First-principles data

## Ta2WVS8 (P3m1)
PBEsol+DMFT results
computed band gap: 0.00 eV

## ordered MgS0.25Se0.5Te0.25 (Ama2)
evGW@r2SCAN results
computed band gap: 3.68 eV

## As4Se5 (P21/m), using the As4S5 cell parameters
optPBE-vdW results
computed band gap: 0.86 eV

## Ga6AsP5 (C222)
r2SCANh results
computed band gap: 2.24 eV

## C2H7N3O2 (P-1)
HSE06+D3 results
computed band gap: 5.18 eV

## Ba3RuFe2O9 (P-3m1)
PBEsol results
computed band gap: 0.00 eV

## BaSr3O8 (Fmmm), -3% uniaxial strain along [001], other dimensions held
RS-DDH results
computed band gap: 5.36 eV

## perovskite strontium ferrate(IV)
PBEsol+DMFT results
computed band gap: 0.00 eV
observed: SrFeO3 (Pm-3m): band gap = 0.0 eV (film, ellipsometry)